* ScHfZr2N in Cmc21: PBEsol (remark: doubtful: the average over energy may be far from the value at the Fermi level itself, and can even change the other way) density of states N(E) averaged over approximately EF ± 0.4 eV 0.692 states/eV per atom
* rutile VO2, Bi-on-vanadium substitution (Bi_V), 1 in 8: PBEsol density of states N(E) averaged over approximately EF ± 0.4 eV 0.457 states/eV per atom, DOS spin polarization near EF 66.53 %, total spin moment ms of the cell 5.998 μB, highest spin magnetic moment among all atomic sites 1.026 μB
* β-AlNi: AM05 density of states N(E) averaged over approximately EF ± 0.4 eV 0.444 states/eV per atom
* CrVO3 in R3c, neutral V vacancy, 40-atom cell: r2SCAN density of states N(E) averaged over approximately EF ± 0.4 eV 0.262 states/eV per atom, DOS spin polarization near EF -98.61 %, total spin moment ms of the cell 13 μB, highest spin magnetic moment among all atomic sites 2.287 μB
* monoclinic Ti4C3 in C2/m, neutral interstitial C (C_i), under +3% of biaxial strain in the (10-10) plane, 28-atom cell: LDA density of states N(E) averaged over approximately EF ± 0.4 eV 0.505 states/eV per atom
* orthorhombic W2GeSi3 in Cmmm, neutral Si vacancy (V_Si) (next to 2 Ge, 3 Si and 5 W), 24-atom cell: PBE density of states N(E) averaged over approximately EF ± 0.4 eV 0.332 states/eV per atom
* tetragonal Zr2Al in I4/mcm, neutral interstitial C atom (C_i), under -0.8% of biaxial strain in the (001) plane, 24-atom cell: PBEsol density of states N(E) averaged over approximately EF ± 0.4 eV 0.962 states/eV per atom
* ZnSiSb2 in R3m: PBE+D3(BJ) density of states N(E) averaged over approximately EF ± 0.4 eV 0.231 states/eV per atom
* NiRu3Al4 in Im-3m, Pd substituting for Ni, 1 in 4: PBEsol (remark: doubtful) density of states N(E) averaged over approximately EF ± 0.4 eV 0.526 states/eV per atom
* trigonal SnPtS2Se2 in P-3m1, neutral interstitial S (S_i), 24-atom cell: PBE+D3(BJ) density of states N(E) averaged over approximately EF ± 0.4 eV 0.145 states/eV per atom
* tetragonal Zr2N in P42/mnm: PBEsol density of states N(E) averaged over approximately EF ± 0.4 eV 0.509 states/eV per atom
* LiMnAs in P4/nmm: RPBE (remark: not the ground state) density of states N(E) averaged over approximately EF ± 0.4 eV 0.637 states/eV per atom, DOS spin polarization near EF -24.77 %, highest spin magnetic moment among all atomic sites 1.918 μB; vs expt.: LiMnAs (tetragonal, antiferromagnetic, P4/nmm): ordered moment 3.72 μB (for Mn, 1.6 K, neutron powder diffraction)
* Pt2CuAl2 in P3m1: PBEsol density of states N(E) averaged over approximately EF ± 0.4 eV 0.421 states/eV per atom
* rhombohedral TaTiSi2 in R-3m, neutral Si vacancy (V_Si), 28-atom cell: PBE density of states N(E) averaged over approximately EF ± 0.4 eV 0.481 states/eV per atom
* Ta4NbN5 in P-6m2, C substituting for N (site 2 of 3), 20% C: PBEsol density of states N(E) averaged over approximately EF ± 0.4 eV 0.270 states/eV per atom
* tetragonal Be12Pt in I4/mmm: PW91 density of states N(E) averaged over approximately EF ± 0.4 eV 0.152 states/eV per atom
* TaNbC2 in P-6, N substituting for C (next to 3 Nb and 2 Ta), 16.7% N: revTPSS (remark: doubtful: the cell's symmetry or starting geometry may have kept it from a lower structure) density of states N(E) averaged over approximately EF ± 0.4 eV 0.496 states/eV per atom
* monoclinic TiSnSSe3 in Pm: LDA density of states N(E) averaged over approximately EF ± 0.4 eV 0.345 states/eV per atom
* trigonal Ti3CN2 in P-3m1, neutral Ti vacancy (V_Ti) (next to 6 N), 24-atom cell: LDA density of states N(E) averaged over approximately EF ± 0.4 eV 0.242 states/eV per atom
* trigonal GeSi4C in P3m1, neutral Si vacancy (V_Si) (site 2 of 4), 24-atom cell: GFN1-xTB (tight binding) density of states N(E) averaged over approximately EF ± 0.4 eV 0.275 states/eV per atom
* orthorhombic PdSe2 in Pbca, neutral interstitial Se (Se_i), 24-atom cell: r²SCAN+rVV10 density of states N(E) averaged over approximately EF ± 0.4 eV 0.501 states/eV per atom
* antifluorite Be2B, Si-on-Be substitution (Si_Be), 1 in 32: PBEsol density of states N(E) averaged over approximately EF ± 0.4 eV 0.252 states/eV per atom
* rhombohedral ZrTaC2 in R-3m, neutral Zr vacancy (V_Zr), 28-atom cell: PBEsol density of states N(E) averaged over approximately EF ± 0.4 eV 0.228 states/eV per atom
* tetragonal LiFeP in P4/nmm, Co-on-Fe substitution (Co_Fe), 1 in 8: vdW-DF-cx density of states N(E) averaged over approximately EF ± 0.4 eV 0.460 states/eV per atom